Calculated properties

Q: What does DFT (PBEsol) give for GaAl5Sb6 (Pm, monoclinic)?
A: The E_form is -0.1 eV atom⁻¹.

Task: estimate the DFT (PBE) result for Cu4OS (P-43m, cubic) (+2% uniaxial deformation along [111]).
Answer: calculated lowest direct band-gap energy E_dir 1.156 eV

Q: What does DFT (PBE) give for In5NP3As (Cc, monoclinic) (ordering with Cc symmetry, 42% of pairs unlike)?
A: The crystal density is 5.105 g/cc, the mean distance to the closest neighbouring atom is 2.439 Å, the unit-cell parameter a is 7.100 Å, the unit-cell parameter b is 20.67 Å, the c is 7.100 Å and the interaxial angle β in the conventional cell is 109.3 °.

Task: estimate the DFT-LDA result for Cd2YCP (P4mm, tetragonal).
Answer: electronic density of states near the Fermi level (within about 0.2 eV) 0.125 states/eV per atom

Q: What does SevenNet-l3i5+D3(BJ) (machine-learned potential) give for Sr2PbSnF8 (P4mm)?
A: The E_form is -3.1 eV atom⁻¹.

Task: estimate the rev-vdW-DF2 result for MoVTe4 (P-6m2, hexagonal) (+1.5% biaxial (0001) strain at constant perpendicular cell length).
Answer: calculated VBM–CBM gap 0.0 eV

Q: What does SevenNet-l3i5 (machine-learned potential) give for Li2O (Fm-3m) (+1.2% biaxial strain in the (001) plane) (remark: without LO-TO splitting)?
A: The ω_max(Γ) is 501 cm^-1.
Measurements on unstrained Li2O (antifluorite, Fm-3m) find a highest zone-centre phonon of 520 cm⁻¹ (powder, Raman spectroscopy).

Q: What does DFT (PBE) give for PdCoGaAl (P4mm)?
A: The electronic density of states near the Fermi level (within about 0.2 eV) is 0.442 states/eV per atom, the mean carrier speed at the Fermi energy is 5.408 10⁵ m/s, the spin polarisation near the Fermi level is 13.42 % and the maximum local spin moment is 0.502 Bohr magnetons.

Q: What does revTPSS give for CSi5 (P-6m2, hexagonal) (+1% biaxial (0001) strain at constant perpendicular cell length)?
A: The electronic density of states near the Fermi level (within about 0.4 eV) is 0.124 states/eV per atom.

Q: What does DFT (PBE) give for HfTa4C5 (C2/m, monoclinic) (ε = -2.4% along [010], all other strain components zero)?
A: The calculated VBM–CBM gap is 0.0 eV.

Q: What does SCAN give for MgTi2O4 (Fd-3m) (-1.6% biaxial strain in the (001) plane)?
A: The electronic density of states near the Fermi level (within about 0.4 eV) is 0.571 states/eV per atom.

Q: What does PBE+U give for KNiSiO4 (P6_3, hexagonal)?
A: The average volume per atom is 15 Å³/atom.

Q: What does DFT (PBE) give for Y3ScO6 (R3)?
A: The unit-cell parameter a is 5.685 Å, the c is 14.89 Å, the crystal density is 4.873 g/cc and the mean distance to the closest neighbouring atom is 2.175 Å.

Q: What does DFT (PBE) give for Hf2TiN3 (P-3m1, trigonal) (biaxial ε∥ = +4.5%, (0001) plane) (remark: doubtful)?
A: The shortest N–X distance (X in the first shell) is 2.243 Å.

Q: What does r2SCAN meta-GGA give for NaB (P6_3/mmc, hexagonal)?
A: The E_form is 0.0 eV atom⁻¹.

Q: What does PET-MAD-S 1.6 (machine-learned potential) give for NbMoCu6 (P-6m2, hexagonal)?
A: The lowest q = 0 optical phonon frequency ν_opt (minus sign if imaginary) is 58.29 cm^-1.

Q: What does HSE06@PBE give for a freestanding sheet of Ge4SSeTe2 (in-plane strain: +3%, biaxial)?
A: The calculated VBM–CBM gap is 1.1 eV.

Q: What does rigid-ion Morse (force field) give for GeSiO4 (P2_1/c, monoclinic) (+1% uniaxial deformation along [001])?
A: The average volume per atom is 9 Å³/atom.

Task: estimate the vdW-DF2 result for BaAlGe (P-6m2, hexagonal).
Answer: E_form -0.6 eV atom⁻¹

Q: What does PET-OMat-S (machine-learned potential) give for MgZnO2 (P3m1, trigonal)?
A: The average volume per atom is 12 Å³/atom.

Q: What does vdW-DF-cx give for KLaRu2O6 (P4/mmm, tetragonal)?
A: The electronic density of states near the Fermi level (within about 0.2 eV) is 0.732 states/eV per atom.

Q: What does r2SCAN meta-GGA give for MgCoO2 (R-3m, rhombohedral) (at p = 8 GPa)?
A: The net spin moment is 0.8 μ_B/atom.

Task: estimate the DFT (PBEsol) result for MnCo3Ni (R3m) (at 4 GPa).
Answer: unit-cell parameter a 2.423 Å, c 29.82 Å, crystal density 9.539 g/cc, mean distance to the closest neighbouring atom 2.399 Å, shortest Co–X distance (X in the first shell) 2.382 Å and longest Co bond length in the first coordination shell 2.462 Å

Task: estimate the DFT (PBEsol) result for CsLi2Sb (Fm-3m, cubic).
Answer: average volume per atom 27 Å³/atom